Computed values

[GGA-PBE] Ge3Si (R-3m), +0.5% biaxial strain in the (0001) plane: energy difference ΔE with respect to the unstrained lattice = 0.629 meV/atom, avg. in-plane stress (+ = tension) = 0.840 GPa
[r²SCAN] AgBaGeLiSe4 (I-4), ε_[001] = +2%, uniaxial: volume per atom = 26.6 A^3/atom
[r²SCAN] As6GaIn6Sb (R3m), external pressure of 1 GPa: a = 4.300 Å, length of lattice vector c = 73.67 Å, mass density = 5.617 g/cm^3, average nearest-neighbour interatomic distance = 2.605 Å, minimum distance from In to its nearest neighbors = 2.630 Å, maximum distance from In to its first-shell neighbors = 2.820 Å
[GGA-PBEsol] rutile GeO2 (P4_2/mnm), ε_[001] = -3.6%, uniaxial: average Poisson strain = 1.341 %
[GGA-PBE] PbTe2Zn (P-4m2): frequency of the lowest Γ-point optical mode (negative values denote imaginary frequencies) = 33.80 cm⁻¹
[GGA-PBEsol] Ga2Mg4O7 (P6_3/mmc), external pressure of 8 GPa: a = 3.181 Å, length of lattice vector c = 31.75 Å, mass density = 4.160 g/cm^3, average nearest-neighbour interatomic distance = 1.925 Å, minimum distance from Ga to its nearest neighbors = 1.837 Å, maximum distance from Ga to its first-shell neighbors = 2.061 Å
[DFT-LDA] O2PbSnSr6 (P4/mmm), ε_[100] = -1%, uniaxial: theoretical band gap = 0.00 eV
[GGA-PBE] Pb2CGe (R3m): ΔE_f = 0.97 eV/atom
[GGA-PBEsol] InScAl2N4 (P-42m) (remark: without LO-TO splitting): highest phonon wavenumber at q = 0 (without LO–TO splitting) = 662 cm⁻¹
[r²SCAN+rVV10] Ga3Zn (Pm-3m), at the lattice parameters of Au3Zn: density of electronic states g(E) within roughly 0.2 eV on either side of the Fermi level = 0.281 states/eV per atom, average v_F = 16.82 10⁵ m/s
[GFN1-xTB (tight binding)] SSeW (P-6m2), external pressure of 3 GPa: theoretical minimum direct band gap = 1.994 eV [experiment: SSeW (alloy, P63/mmc): optical gap 1.77 eV (1 layer, micro-photoluminescence peak)]
[GGA-PBEsol] Pb3S3Se2Zn2 (R3m), at the lattice parameters of Cd3Zn2S3Se2 (remark: doubtful: a control may not isolate what it is meant to, or may not be quite as described): theoretical minimum direct band gap = 0.621 eV
[GGA-PBEsol] Mo2IrCu (Pmm2), at 2 GPa: volume per atom = 13.9 A^3/atom
[GGA-PBE] K3CO3F (R-3c), +2% biaxial strain in the (10-10) plane: theoretical minimum direct band gap = 3.757 eV
[GGA-PBEsol] CsLuScCAs (Pmm2): ΔE relative to the P4mm configuration = -5.092 meV/atom
[DFT-LDA] cinnabar-type CdTe (P3_221): Hill shear modulus = 16.29 GPa, VRH-averaged elastic modulus E = 39.67 GPa, elastic stiffness coefficient c11 = 41.10 GPa, elastic stiffness coefficient c12 = 4.17 GPa, elastic stiffness coefficient c13 = 16.61 GPa, elastic stiffness coefficient c33 = 66.92 GPa [experiment: CdTe (F-43m): shear modulus 14 GPa (polycrystal, 298 K); CdTe (zincblende, F-43m): Young's modulus 37 GPa]